DFT results

When the Hf2O(010) surface [Pnnm, #58] (8.5-Å-thick slab) is calculated with vdW-DF-cx, the work function Φ is 3.5 eV.
When the Au7Ag5(010) surface [C2/m, #12] (8.6-Å-thick slab) is calculated with BEEF-vdW (remark: doubtful: it includes the strain energy of another functional's geometry), the surface energy per unit area is 0.9 J/m^2.
When Ti2Cu3Si [P63/mmc, #194] is calculated with PET-OMat-S (machine-learned potential), the lowest q = 0 optical phonon frequency ν_opt (minus sign if imaginary) is 113.0 cm^-1.
We ran DFT (PBEsol) on palladium at the copper position in CZTSe (Cu2ZnSnSe4) [I-42m, #121] (sublattice concentration 1/8) and found that its energy of substitution is 0.6 eV.
When HfZr2SeSTe4 [Cm, #8] is calculated with HSE06+D3(BJ) (remark: doubtful: it includes the strain energy of another functional's geometry), the formation energy is -1.2 eV atom⁻¹.
We ran PET-OMat-S (machine-learned potential) on SnHg3S4 [P-43m, #215] and found that its formation energy is -0.1 eV atom⁻¹.
When LaRuRhAs2 [I-4m2, #119] is calculated with r2SCAN+D3(BJ), the DOS within ~0.4 eV of EF is 0.533 states/eV per atom.
When a nanosheet of Cu2SnBr6 is calculated with GAM, the E_vac − E_VBM is 5.8 eV.
We ran HSE06 hybrid DFT on a nanosheet of ScSb3Se4Te2 [Cm, #8] (layer count 1) and found that its calculated direct band gap is 1.593 eV.
When VRu2Ni [P4/mmm] is calculated with HSE06 hybrid DFT, the DOS within ~0.4 eV of EF is 0.586 states/eV per atom.
We ran PBEsol+DMFT on Ti3Co2Zn [P4/mmm, #123] and found that its maximum long-time d-shell magnetic moment in the paramagnetic phase is 0.392 Bohr magnetons, its maximum equal-time d-shell moment is 1.679 Bohr magnetons and its quasiparticle mass enhancement is 1.492.
When Rh substituting for Ni (14-fold site) in Ti3Ni4 [R-3] (1 in 16) is calculated with DFT-LDA, the DOS within ~0.4 eV of EF is 0.901 states/eV per atom.
We ran DFT (PBEsol) on Al substituting for Zn in B2 YbZn [Pm-3m] (1 in 16) (remark: doubtful) and found that its DOS within ~0.4 eV of EF is 4.376 states/eV per atom.
We ran DFT (PBEsol) on Sn substituting for Al in CdAlAsSe [R3m] (1 in 7) and found that its energy of substitution is 1.5 eV.
When a neutral barium monovacancy in Ba2Ag4SnGe3 [P-4m2, #115] (30-atom host supercell) is calculated with r2SCAN meta-GGA, the DOS within ~0.4 eV of EF is 0.494 states/eV per atom.
When RuAsTe [P21/c, #14] is calculated with DFT (PBEsol), the volume per atom is 19 Å³ per atom.
When a neutral S vacancy in Zr3SSe5 [P3m1] (36-atom cell) is calculated with r2SCAN+D3(BJ) (remark: doubtful: the moment doesn't fit the electron count, so bands are partly filled on this k-mesh), the net μ_spin per cell is 1.226 Bohr magnetons and the maximum atom-resolved spin moment is 0.136 Bohr magnetons.
When a neutral zinc-on-scandium antisite (next to 1 Ni, 6 Sc and 7 Zn) in Sc6NiZn5 [Cmmm, #65] (36-atom host supercell) is calculated with vdW-DF, the DOS within ~0.4 eV of EF is 0.778 states/eV per atom.
When BaSr3Sb2O [I4mm, #107] is calculated with HSE06 hybrid DFT, the calculated largest gap near EF is 1.409 eV and the calculated HOMO-LUMO gap is 1.409 eV.
When ZnTe2V2O10 [P-1, #2] is calculated with HSEsol, the calculated largest gap near EF is 3.054 eV and the calculated HOMO-LUMO gap is 3.054 eV.
We ran HSE06 hybrid DFT on the ordered Si0.5Sn0.5(001) surface [Fmmm, #69] (5.5 Å layer with hydrogen surface passivation) and found that its E_vac − E_VBM is 5.2 eV.
When gallium at the zinc position (site 1 of 2) in Mg2Hg3Zn2Te7 [P1, #1] (sublattice concentration 1/4) is calculated with r2SCAN meta-GGA, the energy of substitution is 1.0 eV.
When the (11-20) face of lanthanum scandate (LaScO3) [P-6m2, #187] (11.9-Å-thick slab) is calculated with HSE06 hybrid DFT, the mean distance to the closest neighbouring atom is 2.136 Å, the slab thickness between the outermost nuclei is 11.60 Å and the closest atom–atom distance is 1.891 Å.
When a neutral Mg vacancy (15-fold site) in CaMg6Cu6 [P6/mmm] (39-atom cell) is calculated with BEEF-vdW, the DOS within ~0.4 eV of EF is 0.446 states/eV per atom.
When the MgAg8Sn2(110) surface [C2/m, #12] (7.9-Å-thick slab) is calculated with DFT (PBEsol), the surface energy per unit area is 1.1 J/m^2.
We ran HSE06+D3(BJ) on a neutral native iodine interstitial in TiBr2I [Amm2, #38] (32-atom simulation cell, with respect to the elemental phases) (remark: doubtful: it includes the strain energy of another functional's geometry) and found that its defect formation enthalpy ΔHf is 1.4 eV.
When Si substituting for Ge in TaNbGe [Pnma] (1 in 8) is calculated with r2SCAN meta-GGA, the DOS within ~0.4 eV of EF is 0.360 states/eV per atom.
We ran WC on the (100) surface of WPd3 [I4/mmm] (7.7 Å film) and found that its calculated band-gap energy is 0.0 eV.
We ran DFT (PBEsol) on the D03 Ta3W(110) surface [Fm-3m, #225] (9.2-Å-thick slab) and found that its work function Φ is 4.8 eV.
We ran DFT (PBEsol) on La3Al4GaSnO14 [C2, #5] and found that its formation energy is -3.0 eV atom⁻¹.
We ran BEEF-vdW on a neutral magnesium-on-germanium antisite (site 1 of 3) in Sr2MgPd3Ge4 [P-4m2, #115] (30-atom host supercell) and found that its DOS within ~0.4 eV of EF is 0.477 states/eV per atom.
When MgHN [Ama2, #40] is calculated with PET-OMat-S+D3(BJ) (machine-learned potential), the volume per atom is 9 Å³ per atom. Experimentally, MgHN (P6/m) has a volume of 11.87 Å³/atom (300 K, diffraction).